Calculated properties

Within PBE+D3(BJ), NbReS8Ti2 [P3m1] is found to have a density of states within about 0.4 eV of the Fermi level of 0.520 states/eV per atom.
Within LDA, a sheet of VSnS4 (-0.75% biaxial strain in its plane) is found to have a net moment of 0.00 μB per atom.
Within r2SCAN, AsBInN [P3m1] is found to have an elastic constant C44 of 43.67 GPa, a Poisson's ratio (Hill average) of 0.262, a longitudinal speed of sound in a polycrystal of 6.024 km/s, a transverse speed of sound in a polycrystal of 3.420 km/s and an elastic Debye temperature of 459.5 K.
ordered W0.6Mo0.4C [Cm] (under biaxial strain of -1.5% in the (100) plane) was studied in PBEsol, where its lattice constant a equals 7.603 Å, its lattice constant b equals 2.856 Å, its lattice constant c equals 9.692 Å, its density equals 13.28 g/cm³, its mean distance to the nearest neighbour equals 2.155 Å and its shortest distance from Mo to its first shell of neighbours equals 2.157 Å.
Within rev-vdW-DF2, I2Mn [C2/m] (uniaxial strain ∥ [010]: +1.6%, transverse dimensions constant) is found to have a mean distance to the nearest neighbour of 2.891 Å, a shortest distance from Mn to its first shell of neighbours of 2.891 Å and a longest distance from Mn to its first shell of neighbours of 2.894 Å.
CGeSn2 [P3m1] was studied in PBE, where its energy of formation equals 0.65 eV per atom.
Experiment gives unstrained CdSnO3 (ilmenite, R-3) a = 5.453, c = 14.96 Å (298 K). Experiment gives unstrained CdSnO3 (perovskite type, Pnma) a density of 7.615 g/cm³ (X-ray cell volume). ilmenite CdSnO3 [R-3] (-1% biaxial strain in the (0001) plane) was studied in PBEsol, where its lattice constant a equals 5.438 Å, its lattice constant c equals 15.16 Å, its density equals 7.161 g/cm³, its mean distance to the nearest neighbour equals 2.086 Å, its shortest distance from O to its first shell of neighbours equals 2.052 Å and its longest distance from O to its first shell of neighbours equals 2.220 Å.
In experiments on unstrained Si (diamond cubic, Fd-3m), the highest zone-centre phonon is 520 cm⁻¹ (single crystal, micro-Raman). R8 Si (-1% strain applied along the [0001] axis) was studied in PBE (remark: without LO-TO splitting), where its top optical phonon equals 473 cm⁻¹.